* Tb3ScS6 (R3, #146), permittivity: PBEsol: an optimally tuned hybrid (PBE-based, from PBEsol's permittivity) (remark: 4f levels left out) calculated excess of the least direct gap over the band gap, by the optimally tuned hybrid 0.30 eV, tuned share of exact exchange at short range 33.0 %, spread of the Wannier function that it's tuned on 2.16 Å²
* La2MnRuGe2 (P4/nmm): DFT-r2SCAN volume 22 Å³ per atom
* Na2HgTe (Fm-3m, #225): DFT-r2SCAN density 5.65 g/cm³, cohesive energy 2.00 eV/atom
* Sr2MnTcO6 (P4/mmm, #123): r2SCAN+U largest atomic moment 2.85 μB, magnetisation 0.00 T, size of the spin polarisation at Fermi level 0.0 %, lead of parallel spins over the best other order -13 meV per magnetic atom
* NaMnTe2 (Pc, #7): r2SCAN+rVV10 volume 30 Å³ per atom
* V3CrSiB4 (Pmmn): DFT-PBE net magnetic moment 0.0 μB per atom
* GdZn2 (Imma): r2SCAN+rVV10 density 8.07 g/cm³, energy above competing phases -39 meV/atom, cohesive energy 2.96 eV/atom, states at Fermi level 0.70 per eV per atom
* Ru2B3 (P6_3/mmc, #194): DFT-PBE volume 9 Å³ per atom [experimental value: volume 9.36 Å³/atom (diffraction)]
* Sc2Hf2Os2Cu (I4mm, #107): DFT-r2SCAN density 11.73 g/cm³, cohesive energy 6.30 eV/atom, states at Fermi level 0.49 per eV per atom
* LiYGa (P-62m, #189): DFT-PBE volume 21 Å³ per atom
* Ba3Bi2O6 (I4/mmm, #139): DFT-HSE06 calculated band gap 1.1 eV
* BaSrSnS4 (P2_1/m, #11): r2SCAN+rVV10 calculated least direct gap 2.65 eV